Calculated properties

Crystal & Symmetry & Case & Functional & Result & experiment \\
\hline
Ge$_{4}$S$_{3}$SeTe$_{4}$ & P3m1, No. 156 & - & rev-vdW-DF2 & formation enthalpy -0.1 eV per atom & - \\
Ga$_{5}$P$_{3}$As$_{2}$ & R3m, No. 160 & (0001) biaxial strain, ε$_{∥}$ = +2.4%, ε$_{⊥}$ = 0 & PBE & mean distance to the closest neighbouring atom 2.432 angstrom; minimum distance from P to its nearest neighbors 2.401 angstrom; longest P–neighbour distance in the first coordination sphere 2.460 angstrom & - \\
Cd$_{5}$Hg$_{3}$Te$_{8}$ & Pm, No. 6 & Pm configuration, 50% heteroatomic pairs & PET-OMat-S (machine-learned potential) & formation enthalpy -0.3 eV per atom & - \\
Ta2O5 & Cm & +4.5% uniaxial strain along [001], other dimensions held & HSE06@PBE & theoretical bandgap energy 4.8 eV & unstrained Ta2O5 (Amm2): band gap 4.0 eV (powder, diffuse reflectance) \\
Bi$_{3}$Te$_{2}$Se & P3m1, No. 156 & -0.8% equibiaxial strain in (0001) & GFN1-xTB (tight binding) & strain energy E$_{s}$ 0.688 meV atom⁻¹; average in-plane normal stress (+ tensile, − compressive) -0.461 GPa & - \\
Li$_{2}$TaNbO$_{6}$ & R-3, No. 148 & ε_[1-100] = +2.4%, uniaxial & PBE & lattice constant a 5.301 angstrom; unit cell dimension c 13.75 angstrom; D$_{calc}$ 5.790 g/cm^3; mean distance to the closest neighbouring atom 2.001 angstrom; minimum distance from Ta to its nearest neighbors 1.996 angstrom; longest Ta–neighbour distance in the first coordination sphere 2.007 angstrom & - \\
LiSc2Ga2 & P4/mbm & - & r²SCAN & volume per atom 19 Å³/atom & - \\
Nb$_{2}$W$_{3}$C$_{2}$N$_{3}$ & P-6m2, No. 187 & -2% equibiaxial strain in (0001) & PBE & density of states N(E) averaged over approximately E$_{F}$ ± 0.2 eV 0.298 states/eV per atom; strain energy E$_{s}$ 20.40 meV atom⁻¹; average in-plane normal stress (+ tensile, − compressive) -15.60 GPa & - \\
HgZnBiI & P3m1, No. 156 & - & LAK & theoretical bandgap energy 0.0 eV & - \\
cubic antiperovskite Sr$_{3}$NSb & - & - & PBE & lattice constant a 5.214 angstrom; D$_{calc}$ 4.669 g/cm^3; mean distance to the closest neighbouring atom 2.823 angstrom & a = 5.173 Å (Guinier powder XRD) \\
indium(II) selenide (InSe) & P6$_{3}$/mmc, No. 194 & initial structure: wurtzite & PBE+D3(BJ) & theoretical bandgap energy 0.0 eV & InSe (phase not stated): band gap 1.3 eV (300 K) \\
KGaSe$_{2}$ & I-42d, No. 122 & +2.4% equibiaxial strain in (001) & r²SCAN & volume per atom 29 Å³/atom & - \\
Sr$_{2}$TiSnO$_{6}$ & Fm-3m, No. 225 & +2% equibiaxial strain in (001) & PBEsol & theoretical minimum vertical band gap 2.980 eV & - \\
C15 ZrMo$_{2}$ & Fd-3m, No. 227 & +1.6% equibiaxial strain in (001) & PBEsol & volume per atom 18 Å³/atom & unstrained ZrMo2 (Fd-3m): volume 18.36 Å³/atom (diffraction) \\
RuCoPtSi$_{6}$ & Imm2, No. 44 & -0.75% equibiaxial strain in (100) & LDA & density of states N(E) averaged over approximately E$_{F}$ ± 0.2 eV 0.239 states/eV per atom & - \\
Ta$_{2}$NbMoCo$_{8}$ & P3m1, No. 156 & ε_[0001] = +1.6%, uniaxial & PBE & volume per atom 13 Å³/atom & - \\
NbWO$_{4}$ & Cmmm, No. 65 & ε_[010] = +0.8%, uniaxial & PET-OMAD-S (machine-learned potential) & strain energy E$_{s}$ 1.215 meV atom⁻¹; uniaxial stress (tension positive) 4.253 GPa & - \\
LiPdGa$_{2}$ & Fm-3m, No. 225 & - & PBEsol & volume per atom 14 Å³/atom & volume 13.87 Å³/atom (diffraction) \\
NiV$_{2}$S$_{4}$ & C2/m, No. 12 & - & r²SCAN & density of states N(E) averaged over approximately E$_{F}$ ± 0.2 eV 0.699 states/eV per atom & - \\
NiPtO$_{4}$ & - & two-dimensional structure, both in-plane lattice constants changed by +1% & PW91 & theoretical minimum vertical band gap 0.603 eV & - \\
rutile magnesium difluoride & - & - & GW (G₀W₀@PBEsol) & theoretical bandgap energy 11.5 eV & band gap 12.2 eV \\
Zn$_{2}$SSe & P3m1, No. 156 & +1.5% equibiaxial strain in (0001) & PBEsol & minimum optical phonon frequency ω$_{min}$ at the Γ point (imaginary modes negative) 33.87 cm⁻¹; average high-frequency dielectric constant 6.742; mean long-wavelength refractive index 2.597 & - \\
AlB$_{2}$N$_{3}$ & Cmc2$_{1}$, No. 36 & -0.8% equibiaxial strain in (010) & r²SCAN & volume per atom 7 Å³/atom & - \\
Er$_{6}$Mn$_{23}$C & Fm-3m, No. 225 & - & PBE & formation enthalpy 0.0 eV per atom & - \\